Computed values

* HgCdSSe (space group #156), ε_[0001] = +1.6%, uniaxial: PBEsol+D3 volume 25.7 Å³ per atom
* TaNaS3 (space group #12), under an applied pressure of 2 GPa: PBEsol volume 20.7 Å³ per atom
* trigonal selenium (space group #154), ε_[11-20] = +1.5%, uniaxial: PBE+D3(BJ) volume 24.6 Å³ per atom; vs measured: unstrained Se (P3121): volume 26.10 Å³/atom (diffraction)
* sudburyite (palladium antimonide): PET-OMAD-S (machine-learned potential) volume 20.2 Å³ per atom; vs measured: volume 20.10 Å³/atom (diffraction)
* In2Ni3Cu (space group #187), (0001) biaxial strain, ε = +1%: SevenNet-l3i5 (machine-learned potential) volume 16.2 Å³ per atom
* Co6TiGe3Si3 (space group #156), (0001) biaxial strain, ε = -1%: CHGNet 0.3.0 (machine-learned potential) volume 12.3 Å³ per atom
* La3Ir2 (space group R-3): BLYP volume 28.2 Å³ per atom
* Ge5C7 (space group #8): PET-OMat-S (machine-learned potential) volume 12.8 Å³ per atom